Computed values

Crystal & Space group & Case & Method & Remark & Calculated bandgap [eV] & measured \\
\hline
Nb₃WC₄ & R-3m, No. 166 & - & HSE & - & 0.00 & - \\
BeCd4SSe4 & R3m & (11-20) surface, 4.1 Å film & r²SCAN & - & 2.59 & - \\
In₃AlPAs₃ & Pmm2, No. 25 & - & GGA-PBEsol & - & 0.25 & - \\
monoclinic wolframite-type CuWO₄ & - & - & HSEsol & not the ground state & 2.98 & CuWO4 (triclinic, wolframite-related, P-1): band gap = 2.3 eV (300 K, optical absorption) \\
B₄CO₄ & I-4, No. 82 & - & HSE & - & 7.06 & - \\
La₄CoBi₂ & Cmmm, No. 65 & - & AM05 & - & 0.00 & - \\
CuSbSe & Pmn2₁, No. 31 & (1 0 0) facet, t_film = 7.7 Å & v2-sregTM & - & 0.00 & - \\
Pt₃TeS₄Se & R3, No. 146 & 2D sheet, 1 monolayer & r²SCAN+D3(BJ) & - & 1.71 & - \\